Computed values

Mn3Ir (space group #194), (10-10) face, 8.8 Å thick / DFT (LDA) (remark: doubtful) / electronic DOS in a window of about ±0.2 eV centered on the Fermi energy: 0.977 states/eV per atom
rutile-type IrO2, (100) face, 4.5 Å thick / r2SCAN+D3(BJ) / electronic DOS in a window of about ±0.2 eV centered on the Fermi energy: 0.806 states/eV per atom
TiSb2 (space group I4/mcm) / DFT (PBEsol) (remark: doubtful) / electronic DOS in a window of about ±0.2 eV centered on the Fermi energy: 0.285 states/eV per atom
FeB-type TiSi (space group #62) / BLYP / electronic DOS in a window of about ±0.2 eV centered on the Fermi energy: 0.304 states/eV per atom
Ca3Hg2 (space group #127), (100) face, 8.4 Å thick / DFT (PBEsol) / electronic DOS in a window of about ±0.2 eV centered on the Fermi energy: 0.692 states/eV per atom
PdAuSn2 (space group #164), (11-20) face, 4.2 Å thick / DFT (PBE) / electronic DOS in a window of about ±0.2 eV centered on the Fermi energy: 0.384 states/eV per atom
bcc Fe (space group #229) / DFT (r2SCAN) / electronic DOS in a window of about ±0.2 eV centered on the Fermi energy: 0.685 states/eV per atom / average band velocity magnitude at EF: 4.538 10⁵ m/s / spin polarisation near the Fermi level: -57.51 % / largest local magnetic moment (spin contribution): 2.695 μ_B; vs experiment: ordered moment 2.2 μB (for Fe, neutron scattering)
TiNiSi2 (space group #59), (100) face, 3.8 Å thick / DFT (PBE) / electronic DOS in a window of about ±0.2 eV centered on the Fermi energy: 0.748 states/eV per atom